First-principles data

formula & symmetry & case & functional & remark & result & measured \\
\hline
Au6Si2O7 & C2/m & - & hybrid DFT (HSE06) & doubtful & calculated minimum direct band gap 0.661 eV & - \\
Hf4ZrS6Se4 & P3m1 & at p = 2 GPa & HSE06+D3 & - & calculated minimum direct band gap 2.011 eV; directional harmonic mean hole mass ⟨1/mh*⟩⁻¹ 0.329 m_e & - \\
ScAgSe2 & P2_12_12_1 & - & evGW@r²SCAN & - & calculated minimum direct band gap 2.244 eV & - \\
C8H6S2 & P2_1/c & sheared by +3.6% between the [001] and [010] axes & CAM-B3LYP & - & calculated minimum direct band gap 6.257 eV & - \\
C12H8AgN5O3 & C2 & - & HSE06+D3(BJ) & - & calculated minimum direct band gap 3.155 eV & - \\
Cd6ZnS2Se5 & R3m & biaxially strained by -2.4% in the (0001) plane & DFT (r2SCAN) & - & calculated minimum direct band gap 1.029 eV & - \\
B7P2AsSb4 & R3m & - & hybrid DFT (HSE06) & - & calculated minimum direct band gap 1.451 eV & - \\
B-type Y2O3 & - & - & hybrid DFT (HSE06) & - & calculated minimum direct band gap 5.835 eV; median of the energy distribution of optical transitions 10.60 eV & Y2O3 (Ia-3): band gap 5.8 eV \\
Ba3Mg2Cu2As4 & P-3m1 & fixed Ba3Mg2Cu2Sb4 cell & PBE0 & - & calculated minimum direct band gap 1.260 eV & - \\
Co4P4Se3S & R3 & on the lattice of Rh4P4Se3S & hybrid DFT (HSE06) & - & calculated minimum direct band gap 2.014 eV; directional harmonic mean hole mass ⟨1/mh*⟩⁻¹ 0.336 m_e & - \\
Ga2Al2Se3S & P3m1 & at 2 GPa & HSE06@PBE & - & calculated minimum direct band gap 2.294 eV & - \\
MgBeZn2Se4 & I-42m & - & BEEF-vdW & - & calculated minimum direct band gap 2.009 eV & - \\
BiS2 & C2/m & - & hybrid DFT (HSE06) & - & calculated minimum direct band gap 2.027 eV & - \\
Sr4SSe3 & Cmmm & - & hybrid DFT (HSE06) & - & calculated minimum direct band gap 3.147 eV; directional harmonic mean hole mass ⟨1/mh*⟩⁻¹ 0.460 m_e & - \\
Bi2Te3 & P-3m1 & - & PBE0 & - & calculated minimum direct band gap 1.682 eV & Bi2Te3 (R-3m): smallest direct gap 0.18 eV \\
Bi2Sb2Se3Te3 & P2/m & - & HSE06+D3(BJ) & - & calculated minimum direct band gap 0.277 eV & - \\
C4H4N8 & P2_1/c & at p = 1 GPa & DD-RSH-CAM & - & calculated minimum direct band gap 5.019 eV & - \\
Ga4Si2TeSe & I-4 & - & GLLB-SC & - & calculated minimum direct band gap 1.389 eV & - \\
HfTi3Si2C6 & P3m1 & +1.6% uniaxial strain along [11-20] & WC & - & calculated minimum direct band gap 0.811 eV & - \\
RbTlZn2As2 & P-3m1 & - & hybrid DFT (HSE06) & - & calculated minimum direct band gap 1.152 eV & - \\
BaSi7P10 & P1 & biaxially strained by +1.6% in the (001) plane & SCAN & - & calculated minimum direct band gap 1.103 eV & - \\
Ag3AsO4 & R3c & -1% uniaxial deformation along [11-20] & CAM-B3LYP & - & calculated minimum direct band gap 4.617 eV & unstrained Ag3AsO4 (P-43n): band gap 1.6 eV (powder) \\
α-CF4 & C2/c & at p = 1 GPa & PBEsol+D3(BJ) & - & calculated minimum direct band gap 11.24 eV & - \\
Na3VSSe3 & R3m & on the lattice of Ag3VSSe3 & HSE12s & - & calculated minimum direct band gap 2.909 eV & - \\
Na2LiCa6N3Te3 & C2/m & - & LMBJ & - & calculated minimum direct band gap 0.948 eV & - \\
LaPb2BiO6 & R-3 & - & DFT (PBEsol) & - & calculated minimum direct band gap 1.609 eV & - \\
LuSb2O4Cl & P4/mmm & - & DFT (PBEsol) & - & calculated minimum direct band gap 1.295 eV & - \\
alpha-CO & P2_13 & -2.4% uniaxial deformation along [001] & DFT-LDA & doubtful: the cells may differ in a second way, such as a distortion that only some of them made, so their differences needn't come from the stated change & calculated minimum direct band gap 5.660 eV & - \\
COSe & R3m & at p = 4 GPa & HSE06+D3 & - & calculated minimum direct band gap 4.731 eV; directional harmonic mean hole mass ⟨1/mh*⟩⁻¹ 1.548 m_e & - \\
Au2ZnSiSeTe3 & P1 & - & DFT-LDA & - & calculated minimum direct band gap 0.614 eV & - \\
PbMgSSe & R3m & at p = 4 GPa & TASK & - & calculated minimum direct band gap 2.089 eV & - \\
Al2SeSCl2 & Pm & - & r²SCAN+D4 & - & calculated minimum direct band gap 4.155 eV & - \\